Computed values

Calculations on trigonal cadmium tin antimonide (CdSnSb₂) (space group P3m1) with PET-OMat-S (machine-learned potential) yield a lowest optical phonon at the zone centre (negative if imaginary) of 24.23 cm⁻¹.
With PBEsol, we obtain for InAlN2 (space group Cm) a volume of 12.8 Å³ per atom.
With PBE, we obtain for SnGe5Si2 (space group R3m) a density of states within about 0.4 eV of the Fermi level of 0.077 states/eV per atom.
Calculations on a 2D sheet of monoclinic ZrHf₂S₃Se₃ (space group Cm) (1-layer) with PBE+D3(BJ) yield a mean distance to the nearest neighbour of 2.583 Å, a height between the outermost atoms of 3.273 Å, a lattice constant a of 3.684 Å and a lattice constant b of 19.09 Å.
With PET-OMat-S (machine-learned potential), we obtain for a neutral Hf vacancy (8-fold site) in Hf2SnSiO8 (space group I-4m2) (24-atom cell, from the pure elements) a formation energy of 17.24 eV.
With MACE-MPA-0 (machine-learned potential), we obtain for the trigonal Pb₆S₅Se (101̄0) surface (space group P3̄m1) (film 7.3 angstroms in thickness) a surface energy of 0.29 J/m².
With PW91, we obtain for hexagonal Li₁₁Mg intermetallic (space group P6̄m2) a density of states within about 0.4 eV of the Fermi level of 0.450 states/eV per atom.
Calculations on the monoclinic Bi₂AgS₃Br (010) surface (space group P2₁/m) (film 10.0 angstroms in thickness) with PBE+D3(BJ) yield a calculated smallest direct gap of 1.196 eV.
With PBEsol, we obtain for TaP (space group P-6m2) a lattice constant a of 3.287 Å, a lattice constant c of 3.319 Å, a density of 11.33 g/cm³, a mean distance to the nearest neighbour of 2.521 Å and a shortest distance between two atoms of 2.521 Å. Experimentally, TaP (α) has a density of 11.04 g/cm³ (X-ray).
Calculations on H(N) (site 4 of 4) in orthorhombic titanium molybdenum nitride (Ti₃Mo₅N₈) (space group Pmm2) (with 12.5% hydrogen) with PBEsol yield a density of states within about 0.4 eV of the Fermi level of 0.407 states/eV per atom.
With PBEsol, we obtain for the chalcopyrite zinc germanium phosphide (110) surface (film 3.8 angstroms in thickness) a mean distance to the nearest neighbour of 2.260 Å, a distance between the film's outermost nuclei of 2.696 Å and a shortest distance between two atoms of 2.245 Å.
Calculations on orthorhombic ordered W₀.₅Mo₀.₅Si₂ (space group Cmme) with PET-MAD-S 1.6 (machine-learned potential) yield a volume of 13.3 Å³ per atom.
Calculations on Ga(Sn) in tetragonal ordered Sn₀.₅Si₀.₅C (space group I4̄2d) (substitution level 1/8) with AM05 (remark: doubtful: it includes the strain energy of another functional's geometry) yield a substitution energy of 0.42 eV.
Calculations on bcc mercury with PBE yield a volume of 28.5 Å³ per atom. Measurements on Hg (P21/c) find a volume of 45.13 Å³/atom (diffraction).
With LDA, we obtain for V(Se)⁰ in a sheet of hafnium diselenide (36-site supercell) (remark: doubtful) a net spin moment of the cell of 0.071 μB.
With PBE, we obtain for the trigonal MoCrCN (112̄0) surface (space group P3m1) (film 8.4 angstroms in thickness) (remark: doubtful) a surface energy of 2.29 J/m².